Task: estimate the r²SCAN result for Ag1 Ge1 Yb1 [P-62m, no. 189].
Answer: cohesive energy 3.49 eV per atom

In experiments on AgAlS2 (I-42d), the volume is 20.80 Å³/atom (diffraction).
Q: What does OFR2 give for chalcopyrite AgAlS<sub>2</sub>?
A: The volume is 20.9 Å³ per atom.

Q: What does r²SCAN give for Ge3 Ta5 [I4/mcm, no. 140]?
A: The cohesive energy is 6.85 eV per atom.

Experimentally, KNO3 (Pnma) has a volume of 15.96 Å³/atom (298 K, diffraction).
Q: What does BLYP give for α-KNO<sub>3</sub> [Pnma, no. 62]?
A: The volume is 17.6 Å³ per atom.

In experiments on LiInS2 (Pna21), the band gap is 3.57 eV (298 K).
Task: estimate the CAM-B3LYP result for β-NaFeO2-type LiInS<sub>2</sub> (r²SCAN-relaxed geometry).
Answer: calculated band gap 6.01 eV

Experiment gives Cr7C3 (Pnma) a volume of 9.63 Å³/atom (diffraction).
Q: What does revPBE+D3 give for orthorhombic Cr<sub>7</sub>C<sub>3</sub>?
A: The volume is 9.1 Å³ per atom.

When La3 Lu1 Se6 (Pnnm) is measured, a = 14.62, b = 17.574, c = 4.154 Å (193 K, diffraction, on the paper's own axes).
Task: estimate the r²SCAN result for La3 Lu1 Se6 [Pnnm, no. 58].
Answer: lattice constant a 14.764 Å and lattice constant b 17.778 Å

In experiments on CuInTe2 (I-42d), the bulk modulus is 36 GPa.
Task: estimate the HSEsol result for chalcopyrite CuInTe<sub>2</sub>.
Answer: bulk modulus 52 GPa

When B3 Cr5 (I4/mcm) is measured, the volume is 9.18 Å³/atom (diffraction).
Task: estimate the r²SCAN result for B3 Cr5 [I4/mcm, no. 140].
Answer: volume 9.0 Å³ per atom

Q: What does r²SCAN+rVV10 give for TeCl4 [C2/c]?
A: The calculated least direct gap is 3.29 eV.

Q: What does HSE06+D3 give for Ca5(BO3)3F [Cm]?
A: The calculated band gap is 6.15 eV.

When MnSe2 (Pa-3) is measured, a = 6.43 Å (cubic).
Q: What does r²SCAN+D3 give for pyrite-type MnSe<sub>2</sub> (remark: D3 may have made this false)?
A: The lattice constant a is 6.355 Å.